Simulation summary

Calculations on Ge4OS3 (No. 6) with DFT-LDA yield a volume of 18.0 Å^3/atom.

With PET-MAD-S 1.6 (machine-learned potential), we obtain for InSc2N3 (No. 12) (biaxial ε∥ = +1.6%, (001) plane) a volume of 12.0 Å^3/atom.

With GFN1-xTB (tight binding), we obtain for Mo3NbSe8 (No. 25) (remark: doubtful: it relaxed to a cell whose proportions differ from the given one's by over 8%) a volume of 19.2 Å^3/atom.

Calculations on GeSi3O8 (No. 12) (biaxial ε∥ = +0.5%, (001) plane) with PET-OMat-S (machine-learned potential) yield a volume of 8.5 Å^3/atom.

With GGA-PBEsol, we obtain for Al8CuNiIr2 (No. 21) a volume of 14.9 Å^3/atom.

With GFN1-xTB (tight binding), we obtain for titanium disulphide (TiS2) (No. 194) (-1% strain applied along the [0001] axis) (remark: doubtful: it relaxed to a cell whose proportions differ from the given one's by over 8%) a volume of 16.9 Å^3/atom. In the lab, unstrained TiS2 (C2/m) shows a volume of 39.12 Å³/atom (diffraction).

Calculations on InAlSc2N4 (No. 74) (external pressure of 6 GPa) with GGA-PBE yield a volume of 11.0 Å^3/atom.

Calculations on CuP2SbSe6 (No. 163) with PBE+D3(BJ) yield a volume of 23.3 Å^3/atom.